First-principles data

SevenNet-l3i5+D3(BJ) (machine-learned potential) predicts that InBiPCl (R3m, #160) has a lowest optical-branch frequency at the BZ center (negative for an imaginary mode) of 55.75 cm-1.
LAK gives the scandium yttrium gallium nitride Sc6YGaN8 (P-1, #2) a mh* (harmonic average over directions) of 0.400 m₀.
HSE06@PBE gives a sheet of HfSeS (P3m1) (4 layers) a calculated band gap Eg of 1.35 eV.
SevenNet-l3i5 (machine-learned potential) predicts that a (1 1 0) slab of CoPt2Cu intermetallic (Pmmm, #47) (slab thickness = 6.5 Å) has an E_surf of 1.67 J/m².
PBE gives a (1 0 1) slab of CuO (copper monoxide) (P42/mmc, #131) (slab thickness = 7.7 Å) a DOS near EF (about ±0.2 eV) of 0.714 states/eV per atom.
PBEsol gives Sn3Si2Ge11 (Pm, #6) a calculated band gap Eg of 0.00 eV.
r²SCAN predicts that a neutral Ga vacancy in PtGa (P213) (32-atom cell) (remark: doubtful) has a DOS near EF (about ±0.4 eV) of 0.348 states/eV per atom.
PBEsol gives Ge2BiSbTe4Se (Cm, #8) an average bond length from Te to its 4 closest atoms of 2.981 Å and an average bond length from Se to its 4 closest atoms of 2.854 Å.
rev-vdW-DF2 predicts that a sheet of Ti2Sn2MoSe10 (C2) (1 layer) has a WF of 5.65 eV.
PBEsol predicts that TiTaNbSi6 (P2) has a V/N of 14.2 A^3/atom.
PBE predicts that the yttrium silver silicide YAgSi (P-62m, #189) has a V/N of 20.1 A^3/atom.
optB88-vdW gives a 2D form of WSSe (P-3m1, #164) (1L nanosheet) (remark: doubtful) an IP of 5.21 eV.
In the lab, YCI (C2/m) shows a volume of 24.03 Å³/atom (diffraction). PBE+D3(BJ) predicts that YCI (C2/m, #12) has a V/N of 23.8 A^3/atom.
r²SCAN gives the magnesium cadmium zinc oxide MgCdZn6O8 (Cm, #8) a mh* (harmonic average over directions) of 0.651 m₀ and a mixing energy relative to MgZn3O4 and CdZn3O4 in the Pm structure of 3.326 meV atom⁻¹.
revPBE predicts that CdZn (P-6m2) has a V/N of 19.3 A^3/atom.
r²SCAN predicts that substitutional aluminum on the silicon site in TiSiO4 (titanium orthosilicate) (F-43m, #216) (substituted fraction x = 1/4) has a total spin moment ms of the cell of 1 μ_B and a maximum site-projected spin moment of 0.097 μ_B.